DFT results

Within HISS, SrMg2H6 (space group No. 162) (remark: without LO-TO splitting) is found to have a top zone-centre optical mode of 1373 1/cm.
In experiments on ZnO (P63mc), the highest zone-centre phonon is 552 cm⁻¹ (the silent B1 mode, at 10 K, by inelastic neutron scattering, on a single crystal). ZnO (space group F-43m) (-1.6% uniaxial strain along [110]) was studied in HSE06 (remark: without LO-TO splitting), where its top zone-centre optical mode equals 398 1/cm.
Within PBEsol+D3(BJ), ordered Cd0.25Zn0.75Se0.25Te0.75 (space group No. 38) (remark: without LO-TO splitting) is found to have a top zone-centre optical mode of 210 1/cm.
Sr2Zn2Al (space group No. 71) was studied in PBEsol (remark: without LO-TO splitting), where its top zone-centre optical mode equals 269 1/cm.
KHI2 (space group No. 140) ((001) biaxial strain, ε = +3%) was studied in PET-OMat-S (machine-learned potential) (remark: without LO-TO splitting), where its top zone-centre optical mode equals 732 1/cm.
Ta2NbC2 (space group No. 15) was studied in PBEsol (remark: without LO-TO splitting), where its top zone-centre optical mode equals 710 1/cm.
Within rVV10, Ti2ZrS4Se2 (space group No. 156) ((0001) biaxial strain, ε = -1%) (remark: without LO-TO splitting) is found to have a top zone-centre optical mode of 346 1/cm.
Within r2SCAN, foordite (tin niobate) (-4.5% (001) biaxial strain, out-of-plane dimension fixed) (remark: without LO-TO splitting) is found to have a top zone-centre optical mode of 940 1/cm.